Calculated properties

According to r2SCAN+SOC, Mg2PbSe4 (I-42m) has a formation energy of -0.85 eV per atom.

At the HSE06 level, NbSiP (P4/nmm) shows a formation energy of -0.79 eV per atom.

At the PBEsol level, NaAuBaTe2 (P2/c) shows a formation energy of -0.97 eV per atom.

At the SevenNet-0 (machine-learned potential) level, La2TaNbO8 (Cm) shows a formation energy of -3.19 eV per atom.

According to HSE06, NbIrLi (P-62m) (remark: doubtful: it includes the strain energy of another functional's geometry) has a formation energy of -0.26 eV per atom.

According to r2SCAN+SOC, GaAl3N2P2 (P3m1) has a formation energy of -0.63 eV per atom.

At the vdW-DF level, K2AuCuTe2 (P-6m2) (remark: doubtful: it includes the strain energy of another functional's geometry) shows a formation energy of -0.65 eV per atom.

At the r²SCAN level, ZnInAsSe (R3m) shows a formation energy of -0.57 eV per atom.

According to r²SCAN, Ga5PAsSb3 (R3m) has a formation energy of -0.27 eV per atom.

Measurements on TiCu (P4/nmm) find a formation enthalpy of -19.2 kJ/mol (powder, high-temperature calorimetry). At the r²SCAN level, TiCu (Pmma) shows a formation energy of -0.11 eV per atom.

According to PBEsol, YAlWO6 (P312) has a formation energy of -2.89 eV per atom.

At the r²SCAN level, Hg3Zn2Se5 (Imm2) shows a formation energy of -0.48 eV per atom.

At the r²SCAN level, LaNi3Zn2 (P6/mmm) shows a formation energy of -0.33 eV per atom.

At the SevenNet-l3i5 (machine-learned potential) level, Ni2AlSi (Fm-3m) shows a formation energy of -0.55 eV per atom.

At the PET-MAD-S 1.6 (machine-learned potential) level, W3NbC4 (Amm2) shows a formation energy of -0.28 eV per atom.

According to PBEsol, MgZn3O4 (Cmcm) has a formation energy of -1.74 eV per atom.

At the r²SCAN level, HfZr5Rh4Cu2 (I4mm) shows a formation energy of -0.60 eV per atom.

At the HSE06 level, ScInSe2 (P6_3/mmc) shows a formation energy of -1.35 eV per atom.

At the BLYP level, Ca2VO3 (Immm) (remark: doubtful: it includes the strain energy of another functional's geometry) shows a formation energy of -2.68 eV per atom.

According to revTPSS, ZnCdHg2Te4 (P-42m) has a formation energy of -0.22 eV per atom.

At the PBEsol+D3(BJ) level, Si5C3 (I-42m) (remark: doubtful: it includes the strain energy of another functional's geometry) shows a formation energy of 0.06 eV per atom.

At the r²SCAN level, KRb4CuO2Se (P4/mmm) shows a formation energy of -1.21 eV per atom.

At the HSE06 level, Cs2AuF (R-3m) shows a formation energy of -1.43 eV per atom.

According to LDA, Y3PdIn2 (P-3m1) has a formation energy of -0.62 eV per atom.